First-principles data

* (SeOF3)(PF6) (Pnma, #62): HSE06 hybrid DFT theoretical E_gap 4.3 eV
* Gd(C6H4O3N)(SO4)·2H2O (P-1): HSE06 hybrid DFT theoretical E_gap 4.0 eV
* CoGa2O4 (P4122): r2SCAN+U theoretical E_gap 2.1 eV [observed: CoGa2O4 (spinel, Fd-3m): optical gap 3.55 eV (single crystal, pseudo-direct, optical absorption)]
* ZnBeGe2N4 (I-42m, #121): HSE06 hybrid DFT theoretical E_gap 3.6 eV
* K2V3O8 (P4bm, #100): r2SCAN+U theoretical E_gap 1.7 eV [observed: optical gap 0.5 eV (in the basal plane, ab-plane reflectance with Kramers-Kronig analysis)]
* Te2O5 (ditellurium pentoxide) (P21, #4): HSE06 hybrid DFT theoretical E_gap 3.2 eV
* LiLa2SbO6 (P21/c): HSE06 hybrid DFT theoretical E_gap 6.1 eV
* Cs5AgO2Te (P4/mmm, #123): r2SCAN meta-GGA theoretical E_gap 1.4 eV